CsNbB2O6 in Pmn21 / LDA / volume: 14.1 A^3/atom [lab value: volume 14.58 Å³/atom (diffraction)]
scheelite CaO4W / HSEsol / cell parameter a: 5.204 Å / c-axis length: 11.204 Å [lab value: a = 5.242, c = 11.372 Å (scheelite, 298 K, X-ray diffraction)]
monoclinic NiO4W / r2SCAN0 (remark: in its own antiferromagnetic order) / magnetization M: 0.00 μB/atom
AlC3Ta4 MAX phase / revPBE+D3 (remark: the same as without the splitting, since it is a metal in revPBE+D3) / highest zone-centre mode frequency (LO/TO splitting included): 739 cm⁻¹
GaLiSe2 in Pna2_1 / r²SCAN / cell parameter a: 6.878 Å / unit-cell edge length b: 8.278 Å / c-axis length: 6.591 Å [lab value: a = 6.832, b = 8.237, c = 6.535 Å (diffraction, on the paper's own axes)]
zinc-blende AlAs, on the r2SCAN structure / QSGW / calculated minimum direct energy gap: 3.48 eV [lab value: smallest direct gap 3.02 eV (300 K)]
orthorhombic O3TiY / B3LYP (remark: without LO-TO splitting) / ω_max(Γ): 651 cm⁻¹ [lab value: highest zone-centre phonon 650 cm⁻¹ (single crystal, 80 K, polarized Raman scattering)]
S4Sc2Zn in Fd-3m, on the r2SCAN structure / B3LYP / calculated electronic band gap: 1.94 eV [lab value: band gap 2.07 eV (powder, diffuse reflectance)]
C15 Fe2Y in Fd-3m / r2SCAN+D3 / cell parameter a: 7.316 Å [lab value: a = 7.357 Å (Laves phase, X-ray powder diffraction)]
BKO2 in R-3c, on the r2SCAN structure / RPA / formation energy per atom: -2.52 eV/atom [lab value: formation enthalpy -994.96 kJ/mol (298 K)]
BRe3 in Cmcm / vdW-DF2 / cell parameter a: 2.955 Å / unit-cell edge length b: 9.574 Å / c-axis length: 7.518 Å [lab value: a = 2.89, b = 9.313, c = 7.258 Å (diffraction, on the paper's own axes)]
brownmillerite-type Co2O5Sr2 in Ima2 / r2SCAN0 (remark: in its own antiferromagnetic order) / magnetization M: 0.00 μB/atom